First-principles data

## ordered GaSe0.625S0.375 in #156, -3% (0001) biaxial strain
PBE+D3(BJ) results
calculated bandgap: 1.4 eV

## cubic perovskite cesium lead fluoride
PBEsol results
calculated bandgap: 2.5 eV

## Ge2STe in R3m, +1.5% biaxial strain in the (10-10) plane, other dimensions held
PBE results
calculated bandgap: 0.5 eV

## cubic SrF2 in Fm-3m, at 4 GPa
PBE+D4 results
calculated bandgap: 7.1 eV

## palladium disulfide in #205, at the lattice parameters of PdSe2
revTPSS results
calculated bandgap: 0.0 eV
observed: unstrained PdS2 (Pbca): band gap 0.7 eV

## Zr2SSe2Te, sheet
LDA results
calculated bandgap: 0.0 eV

## CaCuS2 in #123
r2SCAN results
calculated bandgap: 0.0 eV

## Ca2TiSnO6 in #123
mBJ results
calculated bandgap: 2.9 eV

## ordered In0.5Ga0.5N in #156
HSE06+D3(BJ) results
calculated bandgap: 1.3 eV
observed: In0.5Ga0.5N (alloy, wurtzite, P63mc): band gap 1.75 eV (film, 295 K, optical absorption)

## cinnabar cadmium telluride, at the lattice parameters of HgTe
PBE+D3(BJ) results
calculated bandgap: 0.3 eV
observed: unstrained CdTe (zincblende, F-43m): band gap 1.43 eV (298 K)

## TiSiC2 in #156
PBE results
calculated bandgap: 0.4 eV

## GeSi2 in Cm
r2SCAN+rVV10 results
calculated bandgap: 0.6 eV

## MnFe2NiB2 in #42, under +5.4% shear between [100] and [010]
LDA results
calculated bandgap: 0.0 eV

## ZrSiC2 in #156
LAK results
calculated bandgap: 1.6 eV

## ZrNi4As2 in #136, +2% (001) biaxial strain
LDA results
calculated bandgap: 0.0 eV

## ferroelectric LiNbO3 in R3c, -3% uniaxial strain along [1-100]
AM05 results
calculated bandgap: 3.4 eV
observed: unstrained LiNbO3 (R3c): band gap 4.19 eV (ultraviolet reflectivity)